SmRhO3 (Pnma): theory against experiment

Volume. Calculations give 12.28 Å³/atom with MACE-MPA-0 (machine-learned potential), 12.13 Å³/atom with GGA-PBE, 11.86 Å³/atom with r2SCAN meta-GGA, 12.04 Å³/atom with MACE-MPA-0+D3(BJ) (machine-learned potential) and 11.64 Å³/atom with GGA-PBEsol. Experiment gives 11.81 Å³/atom (294 K, diffraction).